Computed values

1. PdCuAuSn (Pmm2): GGA-PBE mean density of states in a window of roughly ±0.2 eV centred on E_F 0.372 states/eV per atom
2. ZrS3 (P21/m), +2% biaxial strain in the (001) plane: rVV10 energy relative to the unstrained structure 6.970 meV atom⁻¹, direction-averaged in-plane stress σ_ip (positive for tension) 2.530 GPa
3. tin dioxide (P3221): GGA-PBE formation energy per atom -1.31 eV atom⁻¹; vs experiment: SnO2 (cassiterite, P42/mnm): formation enthalpy = -581 kJ/mol (298 K)
4. LiNbO3-type lithium tantalate: HSE calculated E_gap 5.36 eV; vs experiment: band gap = 4.7 eV
5. Mg5S4Te (R3m): GGA-PBEsol calculated E_gap 1.08 eV
6. Si2CO6 (C2): GGA-PBEsol atomic volume 10.3 Å³ per atom
7. YScN2 (P3m1): GGA-PBEsol atomic volume 12.7 Å³ per atom
8. cubic pyrochlore lead pyrotantalate, pressure: 3 GPa: r²SCAN electron effective mass 0.97 mₑ
9. RuNbCN (P-6m2): r²SCAN mean density of states in a window of roughly ±0.2 eV centred on E_F 0.717 states/eV per atom, mean carrier speed at the Fermi energy 4.077 10⁵ m/s
10. InBCO, ultrathin sheet: GGA-PBE harmonic mean of the directional hole effective masses 0.382 mₑ
11. Rb2PtC2 (P-3m1): optB88-vdW atomic volume 26.5 Å³ per atom; vs experiment: volume = 26.08 Å³/atom (diffraction)
12. InGa3O6 (Cm), +1.2% biaxial strain in the (100) plane: vdW-DF-C09 (remark: doubtful) harmonic mean of the directional hole effective masses 0.580 mₑ